Calculated properties

r2SCAN+rVV10 predicts that platinum(IV) selenide in No. 166 has a volume of 22.7 Å³/atom. When PtSe2 (P-3m1) is measured, the volume is 20.18 Å³/atom (diffraction).

PET-MAD-S 1.6 (machine-learned potential) predicts that Nb1 Ru4 V1 Zn2 in No. 123 (1/1 SL) has a volume of 14.0 Å³/atom.

r2SCAN meta-GGA predicts that yttrium nickel borocarbide in No. 139 has a volume of 10.7 Å³/atom.

rMS-RPBEl gives Sc4Ag2MgCu in Amm2 (1 + 1 superlattice) a density of states within about 0.4 eV of the Fermi level of 0.802 states/eV per atom.

GGA-PBEsol predicts that nickel digermanide in No. 58 has a volume of 15.1 Å³/atom.

GGA-PBEsol predicts that Ta1 Ti1 in No. 123 (3/3 SL) has a density of states within about 0.4 eV of the Fermi level of 1.770 states/eV per atom.

HSE06 hybrid DFT gives Fe1 Hf1 Ni1 Zr1 in No. 38 a density of states within about 0.4 eV of the Fermi level of 0.560 states/eV per atom.

GGA-PBEsol predicts that Au3 Bi2 In1 in No. 139 has a volume of 24.1 Å³/atom.

MACE-MPA-0 (machine-learned potential) gives In1 Ru1 Sn1 in No. 125 (2/2 SL) a volume of 20.6 Å³/atom.

r2SCAN meta-GGA gives ordered IrSn0.5Ge0.5 in No. 164 (4/4 SL) a density of 13.36 g/cm³, a mean distance to the nearest neighbour of 2.614 Å, a lattice constant a of 3.839 Å, a lattice constant c of 22.43 Å, a mean distance from Sn to its 6 nearest neighbours of 2.657 Å and a mean distance from Ge to its 6 nearest neighbours of 2.589 Å.

TM gives a 2D form of P1 Se2 Ti2 (2L, parallel orientation, Se eclipsing Se) a work function of 5.33 eV.

AM05 predicts that Ir1 Pb2 in No. 225 has a density of states within about 0.4 eV of the Fermi level of 0.456 states/eV per atom.

HSE06 hybrid DFT gives Br1 Cl1 I1 La1 in No. 6 (1/1 SL) an energy of formation of -2.25 eV/atom.

r2SCAN meta-GGA gives La1 O8 Ta2 Y1 in No. 3 (1/1 SL) an energy of formation of -3.57 eV/atom.

r2SCAN+rVV10 gives Co1 Ir4 Ni2 Pt1 in No. 115 (1/1 SL) a volume of 12.8 Å³/atom.

GGA-PBEsol gives Mn5Co in Cmmm (remark: doubtful) a volume of 10.6 Å³/atom.

SevenNet-l3i5 (machine-learned potential) gives Nb1 Tl1 Zn2 in No. 123 a volume of 17.7 Å³/atom.

DFT-LDA gives Al4 Co3 Mn1 in No. 123 a net moment of 0.21 μB/atom.

PET-OMat-S (machine-learned potential) predicts that Ir1 Mn1 Pt2 in No. 123 (remark: not the ground state) has an energy of formation of -0.24 eV/atom.

HSE06 hybrid DFT gives ReB in I41/amd a density of states within about 0.4 eV of the Fermi level of 0.374 states/eV per atom.

AM05 predicts that Co1 Cr3 Nb2 in No. 166 (remark: doubtful: it includes the strain energy of another functional's geometry) has an energy of formation of -0.06 eV/atom.

r2SCAN+D3(BJ) predicts that Mg2 N1 Sc1 in No. 166 has an energy of formation of -0.41 eV/atom.

revTPSS gives Al1 Nb2 Ru4 Ti1 in No. 123 (1/1 SL) a volume of 14.8 Å³/atom.

MACE-MPA-0+D3(BJ) (machine-learned potential) predicts that Cl1 H2 I3 Lu2 in No. 156 has a bulk modulus of 29 GPa.

PET-MAD-S 1.6 (machine-learned potential) gives VRu2Zn in P4/mmm a shear modulus (Hill average) of 80.88 GPa, a Young's modulus (Hill average) of 213.0 GPa, an elastic constant C11 of 338.6 GPa, an elastic constant C12 of 155.9 GPa, an elastic constant C13 of 128.0 GPa and an elastic constant C33 of 265.5 GPa.

HSE06+D3(BJ) predicts that HfTiZr2S2Se6 in Pm (1 + 1 superlattice) has a median energy of the optical transitions of 3.557 eV.

GGA-PBEsol gives Co1 Ge3 Ni1 Pd1 Pt3 Si3 in No. 1 (2/2 SL) an energy of formation of -0.48 eV/atom.

AM05 predicts that WRh2Ni in I4/mmm (remark: doubtful: it includes the strain energy of another functional's geometry) has an energy of formation of -0.20 eV/atom.

PBEsol+DMFT gives Co1 Mo2 Pt1 in No. 139 a largest lasting moment of a d shell in the paramagnet of 0.294 μB, a largest instantaneous moment of a d shell of 1.756 μB and a mass enhancement of the quasiparticles of 1.282.

r2SCAN meta-GGA predicts that Co4 Cu1 W1 in No. 216 (remark: doubtful: a missing or small moment may come from starting with too little spin, or none) has a density of states within about 0.4 eV of the Fermi level of 1.168 states/eV per atom.

DFT-LDA predicts that hexagonal close-packed aluminium has a density of states within about 0.4 eV of the Fermi level of 0.420 states/eV per atom, a shear modulus (Hill average) of 22.21 GPa, a Young's modulus (Hill average) of 61.01 GPa, an elastic constant C11 of 121.5 GPa, an elastic constant C12 of 62.91 GPa and an elastic constant C13 of 57.49 GPa. In the lab, Al (Fm-3m) shows a shear modulus of 26.2 GPa (high purity, annealed). In the lab, Al (face-centered cubic, Fm-3m) shows a Young's modulus of 71 GPa.

r2SCAN+D3(BJ) gives NbSeSH in P3m1 (3 + 3 superlattice) an energy of formation of -0.96 eV/atom.